C₁₄H₄S₁₂ (P-1) (at a pressure of 2 GPa) was studied in r2SCAN+D3(BJ)-ATM, where its calculated minimum direct band gap equals 0.958 eV.
Within DFT (PBEsol), AgSc₄AlSe₈ (P-42m) (+1.2% strain applied along the [100] axis) is found to have an orientationally averaged effective hole mass (harmonic average) of 1.007 m₀, a strain energy of 0.160 meV/atom and a longitudinal stress in uniaxial tension (+) or compression (−) of 0.175 GPa.
Within MGGAC, hexagonal zirconium monoxide (under biaxial strain of +1.5% in the (0001) plane, other dimensions fixed) is found to have a near-Fermi-level density of states (DOS, window half-width ≈ 0.2 eV) of 0.028 states/eV per atom.
ScRhPb (Pnma) was studied in r2SCAN+SOC, where its near-Fermi-level density of states (DOS, window half-width ≈ 0.4 eV) equals 0.471 states/eV per atom.
TiPtNi₂Al₄ (R3m) was studied in DFT (PBEsol), where its formation energy per atom equals -0.62 eV/atom.
Within r2SCAN meta-GGA, TiSn₃S₆Se₂ (C2) ((100) plane strained biaxially by -1.6%) is found to have a mean atomic volume of 23.4 Å³ per atom.
Within r2SCAN-L, Ru₅InAl₄ (P4/mmm) is found to have a mean atomic volume of 14.1 Å³ per atom.
Within WC, SrPbSn₂O₆ (I-42m) ((100) plane strained biaxially by +1.5%) is found to have an orientationally averaged effective hole mass (harmonic average) of 1.266 m₀.
Within vdW-DF-cx, alpha-bismuth ferrite (strained +1.8% in shear between [0001] and [11-20]) is found to have a largest local magnetic moment (spin contribution) of 3.701 μ_B. When unstrained BiFeO3 (perovskite, R3c) is measured, the ordered moment is 3.7 μB (for Fe, neutron diffraction).
Within r2SCAN meta-GGA, K₂HgSnSe₄ (I-42m) is found to have a mean atomic volume of 29.1 Å³ per atom. In the lab, it shows a volume of 28.27 Å³/atom (diffraction).
Within r2SCAN meta-GGA, PtNiPb₂O₆ (R3) is found to have a near-Fermi-level density of states (DOS, window half-width ≈ 0.2 eV) of 0.233 states/eV per atom, a spin polarisation in the vicinity of the Fermi level of -15.96 % and a largest local magnetic moment (spin contribution) of 1.617 μ_B.
RuAgF₆ (R-3) (+2.4% strain applied along the [0001] axis) was studied in HSE06 hybrid DFT (remark: doubtful), where its orientationally averaged effective hole mass (harmonic average) equals 2.090 m₀.
Within r2SCAN+rVV10, ZrSSe (P63mc) is found to have a mass per unit volume of 4.557 g/cm³, a mean nearest-neighbour distance of 2.608 angstrom, an a-axis lattice constant of 3.733 angstrom, a unit-cell parameter c of 12.21 angstrom and an average of the 6 shortest interatomic distances from the Zr site of 2.630 angstrom.
TaCu₅ (P-62m) was studied in OFR2, where its reflectance at 589 nm equals 53.18 %, its refractive index at 589 nm equals 3.463, its Im(ñ) at 589 nm equals 3.109, its refractive index at 193 nm equals 1.134 and its Im(ñ) at 193 nm equals 1.733.
Within DFT-LDA, SrMnSb₂ (P4/nmm) (under biaxial strain of +1.5% in the (001) plane, other dimensions fixed) is found to have a largest local magnetic moment (spin contribution) of 3.594 μ_B. When unstrained SrMnSb2 (orthorhombic Pnma) is measured, the ordered moment is 4 μB (single crystal, for Mn, 80 K, single-crystal neutron diffraction).
Within DFT (PBEsol), YInRu₂O₇ (Imma) (remark: not the ground state; doubtful) is found to have a mean atomic volume of 11.4 Å³ per atom.